DFT results

We ran LDA on Pca2_1 HfO2:(La,Gd) with 6.25% La and 6.25% Gd on the cation sublattice and 3.12% charge-compensating V_O on the O sublattice (stress-free, one quasi-random Hf28La2Gd2O62 cell) (remark: not checked against measurements) and found that its lattice parameter a is 5.187 Å, its unit-cell edge b is 5.050 Å and its c-axis lattice constant is 5.088 Å.
We ran r2SCAN on aluminum-doped HfO2 in the polar Pca2_1 phase, Al on 12.5% of cation sites with compensating V_O on 3.12% of O sites ((111) film at -2% biaxial strain, one quasi-random Hf28Al4O62 cell) (remark: not checked against measurements; a more distorted form of the stress-free polar phase is lower) and found that its lattice parameter a is 5.228 Å, its unit-cell edge b is 4.947 Å and its c-axis lattice constant is 5.012 Å.
When wurtzite-type Al0.75Sc0.25N substituted with beryllium on 12.5% of the cation sites and compensating nitrogen vacancies on 4.17% of the nitrogen sites (stress-free, one quasi-random Al30Sc12Be6N46 cell) is calculated with PBEsol (remark: not checked against measurements), the lattice parameter a is 3.210 Å and the c-axis lattice constant is 4.943 Å.
When Pca2_1 HfO2:(Al,Ti) with 12.5% Al and 6.25% Ti on the cation sublattice and 3.12% charge-compensating V_O on the O sublattice (stress-free, one quasi-random Hf26Al4Ti2O62 cell) is calculated with PBEsol (remark: not checked against measurements; the polar phase is strongly distorted), the lattice parameter a is 5.208 Å, the unit-cell edge b is 4.958 Å and the c-axis lattice constant is 5.020 Å.
We ran PBEsol on polar orthorhombic (Pca21) Hf0.5Zr0.5O2 with Ga on 12.5% of the cation sites and Ta on 12.5% of the cation sites (stress-free, one quasi-random Hf12Zr12Ga4Ta4O64 cell) (remark: not checked against measurements) and found that its lattice parameter a is 5.259 Å, its unit-cell edge b is 4.978 Å and its c-axis lattice constant is 5.021 Å.
When rock salt Al0.75Sc0.25N with Ga on 25% of the cation sites (stress-free, one quasi-random Al24Sc12Ga12N48 cell) is calculated with PBEsol, the lattice parameter a is 4.213 Å.
We ran PBEsol on polar orthorhombic ZrO2 (space group Pca2_1) with 3.12% of the cations replaced by La and 3.12% by Ta (stress-free, one quasi-random Zr30LaTaO64 cell) (remark: not checked against measurements) and found that its lattice parameter a is 5.268 Å, its unit-cell edge b is 5.068 Å and its c-axis lattice constant is 5.087 Å.
We ran r2SCAN on NaCl-type Ga0.75Sc0.25N with Y substituting 16.7% of the cations (stress-free, one quasi-random Ga28Sc12Y8N48 cell) (remark: not checked against measurements) and found that its lattice parameter a is 4.459 Å.
When zinc and vanadium co-doped zinc blende AlN, 16.7 at.% Zn and 8.33 at.% V on the cation sublattice (stress-free, one quasi-random Al36Zn8V4N48 cell) is calculated with r2SCAN (remark: not checked against measurements), the lattice parameter a is 4.416 Å.
Experimentally, YHg3 (P63/mmc) has a = 6.544, c = 4.873 Å (Mg3Cd type, hexagonal, powder X-ray diffraction). We ran r2SCAN on hexagonal YHg3 [P63/mmc] and found that its lattice parameter a is 6.616 Å and its c lattice constant is 4.934 Å.
When zinc blende Al0.75Sc0.25N with In on 16.7% of the cation sites (stress-free, one quasi-random Al28Sc12In8N48 cell) is calculated with r2SCAN (remark: not checked against measurements), the lattice parameter a is 4.596 Å.
When a Ruddlesden-Popper Sr4Ti3O10 supercell (2 f.u.) containing 1 La on the Sr sublattice and 1 Al on the Ti sublattice (lowest arrangement found, stress-free, space group C2, the ideal Ruddlesden-Popper cell's axes a ≤ b) is calculated with PBEsol (remark: not checked against measurements; its symmetry isn't settled), the lattice parameter a is 3.856 Å, the cell parameter along the b axis is 3.858 Å, the c lattice parameter is 28.047 Å, the formula unit volume V_fu is 208.61 Å³ and the average M–X–M angle between connected octahedra is 172.4 degrees.
When TiO2 (rutile) ((001) film at +3% biaxial strain, space group I-4, the ideal rutile cell's axes a ≤ b) is calculated with LDA (remark: not checked against measurements), the lattice parameter a is 4.688 Å, the cell parameter along the b axis is 4.688 Å, the c lattice parameter is 2.874 Å and the formula unit volume V_fu is 31.58 Å³.
When wurtzite GaN with 4.17% Be on the cation sublattice and 4.17% O on the anion sublattice (stress-free, one quasi-random Ga46Be2N46O2 cell) is calculated with r²SCAN+rVV10 (remark: not checked against measurements), the lattice parameter a is 3.166 Å and the c-axis lattice constant is 5.147 Å.
When ZnS (wurtzite), Cd content 25% of cation sites (stress-free, one quasi-random Zn36Cd12S48 cell) is calculated with LDA (remark: not checked against measurements), the lattice parameter a is 3.820 Å and the c-axis lattice constant is 6.263 Å.
We ran HSE06 on polar orthorhombic (Pca21) ZrO2 with Te on 3.12% of the cation sites (stress-free, one quasi-random Zr31TeO64 cell) (remark: not checked against measurements) and found that its lattice parameter a is 5.280 Å, its unit-cell edge b is 5.065 Å and its c-axis lattice constant is 5.089 Å.